Calculations on Y3Au7Ga4 in P-1, #2 with r²SCAN yield a lattice constant a of 4.340 Å, a lattice constant b of 8.379 Å and a lattice constant c of 8.518 Å.
Calculations on TiAg2Cu3Al4 in Cm, #8 with PBEsol yield a lattice constant a of 13.02 Å, a lattice constant b of 4.128 Å and a lattice constant c of 6.404 Å.
With PBEsol, we obtain for substitutional Mg on the Zn site (Mg_Zn) in ZnV2O6 in C2, #5 (site fraction 1/4) (remark: doubtful: this method may have relaxed the cell to another structure than the given one) a lattice constant a of 9.694 Å, a lattice constant b of 3.574 Å, a lattice constant c of 6.775 Å, a mean distance from the doped site to its 4 nearest neighbours of 2.063 Å and a change in volume per atom of -3.172 %.
Calculations on substitutional As on the Zn site (As_Zn) in Ag2ZnSiO4 in Pc, #7 (site fraction 1/4) with r²SCAN yield a lattice constant a of 5.650 Å, a lattice constant b of 5.346 Å, a lattice constant c of 9.389 Å, a mean distance from the doped site to its 4 nearest neighbours of 2.087 Å and a change in volume per atom of 2.110 %.
With HSE06, we obtain for ordered BeSn0.5Ge0.5P2 in I-4, #82 a lattice constant a of 5.279 Å and a lattice constant c of 10.62 Å.
Calculations on substitutional Cu on the Fe site (Cu_Fe) in full-Heusler Co2FeAl (25% Cu-doped) with PBEsol yield a lattice constant a of 5.616 Å, a mean distance from the doped site to its 8 nearest neighbours of 2.455 Å and a change in volume per atom of -0.547 %.
With r²SCAN, we obtain for Ag6Au in Fmmm, #69 a lattice constant a of 4.106 Å, a lattice constant b of 4.099 Å, a lattice constant c of 28.83 Å, a density of 11.56 g/cm³, a mean distance to the nearest neighbour of 2.900 Å and a mean distance from Au to its 12 nearest neighbours of 2.910 Å.
With r²SCAN, we obtain for substitutional Si on the Ge site (Si_Ge) in Mn2PtGe in P4/mmm, #123 (site fraction 1/8) a lattice constant a of 3.918 Å, a lattice constant c of 3.858 Å, a mean distance from the doped site to its 12 nearest neighbours of 2.725 Å and a change in volume per atom of -0.879 %.
Calculations on Ba3In2WO9 in P-3m1 with r²SCAN yield a lattice constant a of 5.891 Å and a lattice constant c of 7.215 Å.
Calculations on BiSb3Se6 in P21/m, #11 with HSE06 yield a lattice constant a of 11.92 Å, a lattice constant b of 4.041 Å, a lattice constant c of 12.74 Å, a density of 5.877 g/cm³, a mean distance to the nearest neighbour of 2.684 Å and a β of the conventional cell of 105.2 °.
Calculations on WRuO4 in Cmmm, #65 with r²SCAN yield a lattice constant a of 6.765 Å, a lattice constant b of 6.859 Å, a lattice constant c of 2.826 Å, a density of 8.838 g/cm³, a mean distance to the nearest neighbour of 1.962 Å and a shortest distance between two atoms of 1.920 Å.
With r²SCAN, we obtain for W substituting for Sc in ScTe in P63/mmc (25% W) a lattice constant a of 4.329 Å, a lattice constant c of 12.23 Å, a mean distance from the doped site to its 6 nearest neighbours of 2.776 Å and a change in volume per atom of -2.663 %.
Calculations on SrZrPd2 in P4/mmm with r²SCAN yield a lattice constant a of 3.441 Å, a lattice constant c of 7.454 Å, a density of 7.370 g/cm³, a mean distance to the nearest neighbour of 2.952 Å and a shortest distance between two atoms of 2.820 Å.
Calculations on Al2Se3 in Imm2, #44 with HSE06 yield a lattice constant a of 3.846 Å, a lattice constant b of 11.66 Å, a lattice constant c of 5.664 Å, a density of 3.803 g/cm³, a mean distance to the nearest neighbour of 2.361 Å and a shortest distance between two atoms of 2.313 Å. Experimentally, Al2Se3 (defect wurtzite, P63mc) has a density of 3.91 g/cm³.
Calculations on CdZn2HgTe4 in I-4 with PBEsol yield a lattice constant a of 6.297 Å, a lattice constant c of 12.49 Å, a density of 6.399 g/cm³, a mean distance to the nearest neighbour of 2.677 Å and a mean distance from Zn to its 4 nearest neighbours of 2.633 Å.
With r²SCAN, we obtain for Bi substituting for Y (site 2 of 2) in Y3SnTe2 in C2/m (1 in 15) a lattice constant a of 7.612 Å, a lattice constant b of 13.29 Å, a lattice constant c of 4.408 Å, a mean distance from the doped site to its 6 nearest neighbours of 3.263 Å and a change in volume per atom of 1.563 %.
With r²SCAN, we obtain for PtZnIn in F-43m, #216 a lattice constant a of 6.173 Å, a density of 10.60 g/cm³, a mean distance to the nearest neighbour of 2.673 Å and a shortest distance between two atoms of 2.673 Å.
With r²SCAN+D3(BJ), we obtain for substitutional Sn on the Pb site (Sn_Pb) in MgPbBr4 in P2/m, #10 (site fraction 1/4) a lattice constant a of 6.288 Å, a lattice constant b of 4.020 Å, a lattice constant c of 7.333 Å, a mean distance from the doped site to its 6 nearest neighbours of 2.976 Å and a change in volume per atom of -0.520 %.
With r²SCAN, we obtain for Tl substituting for Al (15-fold site) in Fe3Al2Si3 in P-1 (1 in 8) a lattice constant a of 4.579 Å, a lattice constant b of 6.329 Å, a lattice constant c of 7.489 Å, a mean distance from the doped site to its 15 nearest neighbours of 2.851 Å and a change in volume per atom of 2.425 %.
Calculations on scheelite-type KRuO4 with r²SCAN yield a lattice constant a of 5.636 Å and a lattice constant c of 12.66 Å. In experiments on it, a = 5.609, c = 12.991 Å (scheelite type, X-ray diffraction).
With HSE06, we obtain for ordered Mg0.8Zn0.2Se in I-4m2, #119 a lattice constant a of 4.162 Å, a lattice constant c of 29.57 Å, a density of 3.615 g/cm³, a mean distance to the nearest neighbour of 2.546 Å and a shortest distance between two atoms of 2.494 Å.
Calculations on substitutional Br on the O site (Br_O) in cubic ReO3 (site fraction 1/24) with r²SCAN yield a lattice constant a of 3.746 Å, a mean distance from the doped site to its 2 nearest neighbours of 2.418 Å and a change in volume per atom of -0.042 %.
With PBEsol, we obtain for substitutional Pd on the Co site (Pd_Co) in TiCoNiZn in F-43m, #216 (site fraction 1/8) a lattice constant a of 5.787 Å, a mean distance from the doped site to its 8 nearest neighbours of 2.570 Å and a change in volume per atom of 1.555 %.
With r²SCAN, we obtain for Zr2N in P-3m1, #164 a lattice constant a of 3.288 Å, a lattice constant c of 5.259 Å, a density of 6.627 g/cm³, a mean distance to the nearest neighbour of 2.281 Å and a shortest distance between two atoms of 2.281 Å.
Calculations on wurtzite GaP with r²SCAN yield a lattice constant a of 3.842 Å and a lattice constant c of 6.332 Å. When GaP (P63mc) is measured, a = 3.842, c = 6.335 Å (nanostructure, synchrotron X-ray diffraction).
Calculations on Pt9CuZn2 in P4/mmm, #123 with r²SCAN yield a lattice constant a of 3.890 Å and a lattice constant c of 11.63 Å.
With PBEsol, we obtain for Mn3FePt2Ni6 in Pmm2, #25 a lattice constant a of 3.570 Å, a lattice constant b of 5.125 Å and a lattice constant c of 7.753 Å.
With r²SCAN, we obtain for Ga6AlP2As5 in Cm, #8 a lattice constant a of 17.28 Å, a lattice constant b of 3.965 Å and a lattice constant c of 9.708 Å.
Calculations on substitutional As on the P site (As_P) in POF in P21, #4 (site fraction 1/12) with r²SCAN+D3(BJ) yield a lattice constant a of 4.584 Å, a lattice constant b of 4.335 Å, a lattice constant c of 4.932 Å and a change in volume per atom of 0.532 %.
Calculations on substitutional Zn on the In site (Zn_In) (next to 1 In and 3 S) in ordered In0.5Ga0.5S0.25Se0.75 in P3m1, #156 (site fraction 1/8) with r²SCAN+D3(BJ) yield a lattice constant a of 3.845 Å, a lattice constant c of 16.06 Å, a mean distance from the doped site to its 4 nearest neighbours of 2.422 Å and a change in volume per atom of -2.484 %.
Calculations on BaSrMn2O5 in P4/mmm with r²SCAN (remark: not the ground state) yield a lattice constant a of 3.911 Å and a lattice constant c of 7.795 Å.
Calculations on substitutional Cd on the Zn site (Cd_Zn) in Pd2NiZn in P4/mmm, #123 (site fraction 1/8) with r²SCAN (remark: doubtful: the cells may be in different spin or electronic states, so their differences needn't come from the stated change) yield a lattice constant a of 4.271 Å, a lattice constant c of 2.973 Å, a mean distance from the doped site to its 8 nearest neighbours of 2.677 Å and a change in volume per atom of 2.171 %.